Computed values

r2SCAN run on NaScBi₂O₆ [R3], +3% (0001) biaxial strain (remark: doubtful) finished: static dielectric constant κ = 26
TM run on Ti5Pt3 [Im-3m] finished: near-Fermi-level density of states (DOS, window half-width ≈ 0.2 eV) = 0.956 states/eV per atom
r2SCAN run on Ca₃Hg₂P₄ [C2/m] finished: formation energy from the elements = -0.8 eV/atom
PET-OMat-S (machine-learned potential) run on KVF₂Cl₂ [P4/mmm] finished: B0 = 44 GPa
rev-vdW-DF2 run on AlTe [R3m] (remark: doubtful: two programs disagree under rev-vdW-DF2) finished: c-axis lattice thermal conductivity at 300 K = 1.644 W/m·K
r2SCAN run on MoSi2-type Au2Al [I4/mmm], +1% biaxial strain in the (110) plane finished: mean atomic volume = 17 Å^3/atom
HSE06 run on RuGe [Pm-3m] finished: mean atomic volume = 13 Å^3/atom
PET-MAD-S 1.6 (machine-learned potential) run on Ruddlesden-Popper Ba2ZrO4 [I4/mmm], +1% uniaxial strain along [100] finished: mean atomic volume = 17 Å^3/atom; vs experiment: unstrained Ba2ZrO4 (I4/mmm): volume 17.16 Å³/atom (diffraction)
r2SCAN run on alpha-Zr [P6₃/mmc] finished: ρab (phonon-limited, 300 K) = 44.53 μΩ·cm, phonon contribution to the c-axis resistivity at 300 K = 37.79 μΩ·cm, EPC constant λ = 0.533, electronic MFP λe (T = 300 K) = 3.893 nm; vs experiment: resistivity 42.9 μΩ cm (298 K), resistivity 42.4 μΩ cm (hexagonal, 293 K), electron–phonon coupling constant 0.41 (empirical value)
r2SCAN run on In₆PAs₅ [C222] (remark: without LO-TO splitting) finished: highest Γ-point phonon frequency = 305 cm⁻¹
HSE06 run on MgIn₂SeS₃ [P1], under uniaxial strain of +1.2% in the [100] direction finished: calculated band-gap energy = 2.7 eV
PBEsol run on Sc₅GaN₆ [P2/m] finished: mean atomic volume = 11 Å^3/atom
GFN1-xTB (tight binding) run on MnP-type NiSi (remark: doubtful: it relaxed to a cell whose proportions differ from the given one's by over 8%) finished: mean atomic volume = 14 Å^3/atom; vs experiment: volume 12.09 Å³/atom (diffraction)
BEEF-vdW run on Au₂HgSnS₃Te [Cm] finished: mean atomic volume = 29 Å^3/atom
N12 run on Zr₂PdZn [P4/mmm] finished: near-Fermi-level density of states (DOS, window half-width ≈ 0.2 eV) = 0.865 states/eV per atom, mean magnitude of the group velocity on the Fermi surface = 3.095 10⁵ m/s
HISS run on NbCr₃C₄ [Pm-3m] finished: magnetic moment = 0.9 Bohr magnetons per atom